When cubic KTaO3 (Pm-3m, #221) is calculated with HSE, the calculated E_g (direct) is 4.160 eV. Measurements on it find a smallest direct gap of 4.35 eV (single crystal, spectroscopic ellipsometry). We ran optB88-vdW on WC-type NbN (shear strain of +3.6% between the [11-20] and [0001] directions) and found that its lowest zone-center optical phonon frequency (negative if imaginary) is 460.3 1/cm. When Zn4Hg2Se4TeS (Cm) is calculated with rMS-RPBEl (remark: doubtful: it includes the strain energy of another functional's geometry), the ΔE_f is -0.40 eV per atom. We ran HSE on tetragonal ordered Cs0.25K0.75H (I4/mmm, #139) ((001)-plane biaxial strain: +1.6%) and found that its calculated E_g (direct) is 3.602 eV.